Calculated properties

At the DFT-PBEsol level, K₂CuTlF₆ [Fm3̄m] shows a net magnetic moment of 0.03 μB per atom.
According to BEEF-vdW, Fe₄Pt₅Ni [P4/mmm] (under an applied pressure of 1.5 GPa) has a net magnetic moment of 1.42 μB per atom.
At the MS-B86bl level, Co₄GeSi [P4/mmm] (fixed Pt₄GeSi cell) shows a net magnetic moment of 0.84 μB per atom.
According to DFT (LDA), Cr₄SnS₈ [F4̄3m] (parallel (FM) spin order) has a net magnetic moment of 0.88 μB per atom.
According to hybrid DFT (HSE06), Fe₂CoAlC [P4/mmm] (under an applied pressure of 3 GPa) has a net magnetic moment of 1.17 μB per atom.
According to WC, manganese aluminum (MnAl) [P4/mmm] (+3% uniaxial strain parallel to [110]) has a net magnetic moment of 1.11 μB per atom.
According to DFT (LDA), Co₃Pd₅ [P4/mmm] (+1.5% biaxial strain parallel to (001)) has a net magnetic moment of 0.91 μB per atom.
At the MGGAC level, NaFeH3 [P63/mmc] (spins parallel) shows a net magnetic moment of 0.39 μB per atom.
According to DFT (r2SCAN), Cs₂RuCl₅Br [I4mm] (+1.5% uniaxial strain parallel to [100]) has a net magnetic moment of 0.22 μB per atom.
At the DFT-PBEsol level, CaLaGdCu6 [P63/mmc] shows a net magnetic moment of 0.81 μB per atom.
At the DFT-PBEsol level, Co₂Pt₂Rh₃ [R3m] shows a net magnetic moment of 0.61 μB per atom.
According to DFT-PBEsol, MgFeIr [Imma] (uudd state) has a net magnetic moment of 0.00 μB per atom.
When LaFeO3 (orthorhombic perovskite, Pnma) is measured, the saturation moment per atom is 0.0088 μB (single crystal, in a saturating field, weak ferromagnetic moment of canted antiferromagnet, bulk). At the DFT-PBEsol level, LaFeO3 [R-3c] (spins 90° spiral) shows a net magnetic moment of 0.00 μB per atom.
Measurements on unstrained FePt (P4/mmm) find a net moment of 1.7 μB/atom. According to r²SCAN+SOC, L10 FePt [P4/mmm] (+1.5% shear strain between [110] and [001]) has a net magnetic moment of 1.76 μB per atom.
At the MS-B86bl level, RbCuGaF₆ [P312] shows a net magnetic moment of 0.11 μB per atom.
At the DFT (r2SCAN) level, CrRh2Te4 [C2/m] (-3% biaxial strain in the (100) plane) shows a net magnetic moment of 0.50 μB per atom.
According to DFT (r2SCAN), CuZn₂P₂O₈ [P1̄] has a net magnetic moment of 0.08 μB per atom.
At the DFT (r2SCAN) level, GdHgGa [P63/mmc] (+2% uniaxial strain along [1-100]) shows a net magnetic moment of 2.51 μB per atom.
According to DFT-PBEsol, LiCaFeO3 [C2] (remark: doubtful: it relaxed to a cell whose proportions differ from the given one's by over 8%) has a net magnetic moment of 0.00 μB per atom.
According to DFT-PBEsol, TiVCr₂N₄ [Pmmm] (remark: doubtful: it relaxed to a cell whose proportions differ from the given one's by over 8%) has a net magnetic moment of 0.52 μB per atom.
According to DFT (r2SCAN), MnFe2SiGe [Pmm2] has a net magnetic moment of 1.48 μB per atom.
As measured, unstrained FeGe (B20, P213) has a saturation moment per atom of 0.5 μB (bulk, field-saturated helimagnet). According to AM05, hexagonal iron germanide (+1.6% uniaxial strain parallel to [112̄0]) has a net magnetic moment of 0.63 μB per atom.
In experiments on Fe3Sn (P63/mmc), the net moment is 1.7 μB/atom (at 2 K, by SQUID magnetometry, on a single crystal). At the DFT (r2SCAN) level, Fe₃Sn [P6₃/mmc] (+1% strain along [11̄00], no Poisson relaxation) shows a net magnetic moment of 1.90 μB per atom.
At the r²SCAN+D3(BJ) level, PtCuF₄ [Immm] (-1.5% uniaxial strain parallel to [100]) shows a net magnetic moment of 0.10 μB per atom.